DFT results

MS-PBEl predicts that Mn3Fe3PdNi in Cmcm, #63 (remark: doubtful: it includes the strain energy of another functional's geometry) has a heat of formation of -0.01 eV atom⁻¹.

SevenNet-l3i5 (machine-learned potential) predicts that MnFeCoPt in I-4m2 (remark: not the ground state; doubtful: it relaxed to a cell whose proportions differ from the given one's by over 8%) has a minimum optical phonon frequency ω_min at the Γ point (imaginary modes negative) of 49.14 cm⁻¹.

In the lab, AlFe (Pm-3m) shows an ordered moment of 0 μB (for Fe). r²SCAN predicts that AlFe in Pm-3m, #221 (remark: doubtful: it relaxed to a cell whose proportions differ from the given one's by over 8%) has a DOS near EF (about ±0.4 eV) of 0.785 states/eV per atom, a spin polarisation of the electronic states near the Fermi level of -55.18 % and a highest spin magnetic moment among all atomic sites of 2.098 μ_B.

HSE06 predicts that Ta3Cr3C2N4 in P3m1, #156 has a calculated electronic band gap of 0.00 eV.

LDA predicts that InScZnO4 in R3m has a volume per atom of 12.3 Å^3/atom.

r²SCAN gives MnAu3Cd in P21/m, #11 a volume per atom of 17.6 Å^3/atom.

r²SCAN predicts that MoPt4 in I4/m, #87 has a DOS near EF (about ±0.2 eV) of 0.882 states/eV per atom.

HSE06+D3 predicts that C6H7NSe3 in P21/m, #11 has a conduction-band effective mass of 1.53 m_e.

rev-vdW-DF2 gives Pb3Sb2O8 in C2/m, #12 a volume per atom of 16.3 Å^3/atom.

r²SCAN predicts that Hf6RhPb2 in P-62m (+2% uniaxial strain along [0001], other dimensions held) (remark: doubtful) has an E(ε) − E(0) of 4.016 meV atom⁻¹.

GGA-PBEsol gives RhPtAg2Al4 in P4mm a bulk modulus K of 142 GPa.

r2SCAN+rVV10+SOC gives TiIrCu4 in F-43m (+2.4% biaxial strain in the (001) plane, other dimensions held) a DOS near EF (about ±0.2 eV) of 0.809 states/eV per atom, an E(ε) − E(0) of 19.65 meV atom⁻¹ and a half-trace of the in-plane stress tensor (compression negative) of 9.997 GPa.

PET-OMat-S (machine-learned potential) gives Zr5Tl in Cmmm a heat of formation of -0.06 eV atom⁻¹.

N12 predicts that C2H8CoN2O4Te2 in P21/c, #14 (8 GPa) has a highest spin magnetic moment among all atomic sites of 1.029 μ_B.

optB86b-vdW gives V6Zn2N in P4/mmm, #123 (with the lattice vectors of Ni6Zn2N) a DOS near EF (about ±0.2 eV) of 0.764 states/eV per atom.

PET-OMat-S (machine-learned potential) gives Cu3Au-type PtNi3 (-1.5% uniaxial deformation along [110]) a volume per atom of 12.0 Å^3/atom.

r²SCAN gives Ta2TiSiC4 in P3m1, #156 (P3m1 configuration, 20% heteroatomic pairs) a DOS near EF (about ±0.4 eV) of 0.261 states/eV per atom and an E − E(P3m1 order, 40% unlike pairs) of -10.59 meV atom⁻¹.

SevenNet-0 (machine-learned potential) gives PdPt2Ni8 in C2/m, #12 (remark: without LO-TO splitting) a highest optical phonon frequency at Γ of 244 cm⁻¹.

r²SCAN gives Mg2Hg2ZnTe5 in R3m, #160 (R3m configuration, 0% heteroatomic pairs) an E − E(R3m order, 25% unlike pairs) of 0.765 meV atom⁻¹.

WC gives AgCuBi in I4/mmm (on the lattice of AgCuSn) a DOS near EF (about ±0.2 eV) of 0.402 states/eV per atom.

r²SCAN gives Ba3Nb2SnO9 in P-3m1, #164 ((10-10) in-plane biaxial strain of -2%) a DOS near EF (about ±0.4 eV) of 0.281 states/eV per atom, an E(ε) − E(0) of 11.93 meV atom⁻¹ and a half-trace of the in-plane stress tensor (compression negative) of -6.691 GPa.

r²SCAN gives K2CdSnBr6 in R3 a θD from elastic constants of 139.5 K.

rVV10 gives HfSnPt2S8 in P2/m (+1% biaxial strain in the (001) plane) a calculated electronic band gap of 0.00 eV.

vdW-DF3-opt1 predicts that SrCd2H6 in C2/m has a calculated electronic band gap of 1.63 eV.

r²SCAN predicts that CsKSe in P4/nmm, #129 (with the lattice vectors of CsTlSe) has a calculated electronic band gap of 2.62 eV.

GFN1-xTB (tight binding) predicts that Ga8P7Sb in I-42m (-0.8% biaxial strain in the (001) plane) has a volume per atom of 23.0 Å^3/atom.

EAM (force field) predicts that TaW8 in I4/mmm, #139 has a minimum optical phonon frequency ω_min at the Γ point (imaginary modes negative) of 106.6 cm⁻¹.

PBE+U gives EuTcGe in Pnma a volume per atom of 20.7 Å^3/atom.

r²SCAN gives Ba2AuN in Cmcm, #63 a total energy with respect to the R-3m structure of 7.30 meV atom⁻¹.

revTPSS gives WMoO5 in Pmma, #51 a DOS near EF (about ±0.4 eV) of 0.454 states/eV per atom.

r²SCAN predicts that AlGaB4 in Fmm2, #42 has a heat of formation of 0.19 eV atom⁻¹.

GGA-PBEsol gives Mn4GaIn in Cmmm, #65 a heat of formation of 0.06 eV atom⁻¹.